Simulation summary

At the rVV10 level, AsBi3 in Cm shows a density of states within about 0.2 eV of the Fermi level of 0.274 states/eV per atom and a mean Fermi velocity of 7.064 10⁵ m/s. According to GGA-PBEsol, an atomically thin sheet of In4S2SeTe (+1% uniaxial strain in its plane, at right angles to a shortest lattice vector) (remark: doubtful) has an electron affinity of 4.47 eV. At the GGA-PBE level, ordered Ga0.625Sc0.375N in P3m1 (on the lattice of Ga5Al3N8) shows a theoretical smallest direct gap of 2.667 eV. According to GGA-PBE, C2TeZn5 in P-62m (-1% biaxial strain in the (0001) plane) (remark: without LO-TO splitting) has a top optical phonon of 758 cm⁻¹. At the GLLB-SC level, Ge6Si5Sn in Pmm2 shows a hole mass (harmonic mean over directions) of 0.167 m_e. At the MACE-MPA-0 (machine-learned potential) level, an atomically thin sheet of ordered Sn0.5Ge0.5Te2 shows an energy of formation of -0.02 eV per atom. According to PET-OMAD-S (machine-learned potential), GeSi3TaW3 in Pmm2 (-2.4% biaxial strain in the (100) plane, other dimensions held) has an energy relative to the unstrained cell of 26.92 meV/atom and a mean in-plane stress, positive in tension of -12.77 GPa. At the GGA-PBEsol level, Ag2Co4NiPt in P4/mmm shows a density of 11.48 g/cm³, a mean distance to the nearest neighbour of 2.544 Å, a lattice constant a of 4.372 Å, a lattice constant c of 10.67 Å and a mean distance from the Co site to its first shell of neighbours of 2.698 Å. At the HSE06@PBE level, a sheet of Ge2SSe shows a theoretical smallest direct gap of 1.823 eV. According to GGA-PBE, MoRu in P-6m2 (+2.4% biaxial strain in the (0001) plane, other dimensions held) has a density of states within about 0.2 eV of the Fermi level of 1.053 states/eV per atom, a mean Fermi velocity of 4.441 10⁵ m/s, an energy relative to the unstrained cell of 33.34 meV/atom and a mean in-plane stress, positive in tension of 13.84 GPa. At the r2SCAN meta-GGA level, ordered Ge0.6Si0.4 in R-3m shows a volume of 21.7 Å³ per atom. According to HSE06 hybrid DFT, an atomically thin sheet of BCGaO has a theoretical band gap of 2.76 eV. According to GGA-PBEsol, CCr2N in R-3m (spins ferromagnetic) has a volume of 8.3 Å³ per atom. At the DFT-LDA level, L11 CuNi in R-3m shows a volume of 10.4 Å³ per atom. At the GGA-PBEsol level, lithium nitridoferrate(III) in Ibam (+1% uniaxial strain along [010]) shows a volume of 8.7 Å³ per atom. At the LDA+U level, CaCu2O2 in I41/amd (on the lattice of SrCu2O2) shows a theoretical smallest direct gap of 1.835 eV. At the GGA-PBEsol level, CGe5Si4Ta2 in P3m1 (remark: doubtful: it includes the strain energy of another functional's geometry) shows an energy of formation of 0.43 eV per atom. In experiments on FeNi (P4/mmm), the volume is 11.49 Å³/atom (diffraction). According to SevenNet-0 (machine-learned potential), FeNi in R-3m has a volume of 11.3 Å³ per atom. According to DFT-LDA, Mg4SSe2Te in Cm (remark: doubtful) has a hole mass (harmonic mean over directions) of 0.665 m_e. In experiments on TiO2 (phase not stated), the band gap is 3.2 eV (pure). According to DFT-LDA, titanium(IV) oxide in Pnma has a theoretical band gap of 3.15 eV. As measured, Bi2S3 (Pnma) has a volume of 25.36 Å³/atom (diffraction). According to optB88-vdW, bismuth trisulfide in R-3m has a volume of 26.9 Å³ per atom. According to r²SCAN+D3(BJ), vacancy-ordered double perovskite Cs2I6Pd has a lowest optical phonon at the zone centre (negative if imaginary) of 24.82 cm⁻¹. According to r²SCAN+rVV10, 1T-niobium(IV) selenide in P-3m1 (-1.5% biaxial strain in the (0001) plane, other dimensions held) (remark: without LO-TO splitting) has a top optical phonon of 317 cm⁻¹. At the PET-OMAD-S (machine-learned potential) level, an atomically thin sheet of tin(II) oxide (+1% biaxial strain in its plane) shows an energy relative to the unstrained cell of 1.755 meV/atom and a mean in-plane stress, positive in tension of 0.761 N/m. At the GGA-PBEsol level, fluorite-type CoSi2 in Fm-3m (+1% uniaxial strain along [111], other dimensions held) shows a density of states within about 0.2 eV of the Fermi level of 0.341 states/eV per atom, a mean Fermi velocity of 7.530 10⁵ m/s, an energy relative to the unstrained cell of 1.286 meV/atom and a uniaxial stress, positive in tension of 3.230 GPa. According to PBE+D3(BJ), Janus SnSSe in P3m1 (+0.8% biaxial strain in the (0001) plane) has a volume of 24.2 Å³ per atom. At the SevenNet-0 (machine-learned potential) level, CoFePd2 in Pmmm (remark: without LO-TO splitting) shows a top optical phonon of 191 cm⁻¹. According to GFN1-xTB (tight binding), h-boron nitride (-0.75% biaxial strain in the (0001) plane) has an energy relative to the unstrained cell of 3.572 meV/atom and a mean in-plane stress, positive in tension of -8.446 GPa. At the PBE+D3(BJ) level, hafnium trisulphide in P21/m shows a shear modulus (Hill average) of 28.14 GPa, a Young's modulus (Hill average) of 69.90 GPa and a Poisson's ratio (Hill average) of 0.242. According to PBE+D3(BJ), Ga3Al3As5Sb in Cm (+2% biaxial strain in the (001) plane, other dimensions held) has a hole mass (harmonic mean over directions) of 0.106 m_e, an energy relative to the unstrained cell of 9.508 meV/atom and a mean in-plane stress, positive in tension of 3.013 GPa. According to r2SCAN meta-GGA, CIn in Fm-3m (on the lattice of InN) has a bulk modulus of 206 GPa. At the SevenNet-l3i5 (machine-learned potential) level, ordered HgS0.5Te0.5 in R3m shows a volume of 32.0 Å³ per atom.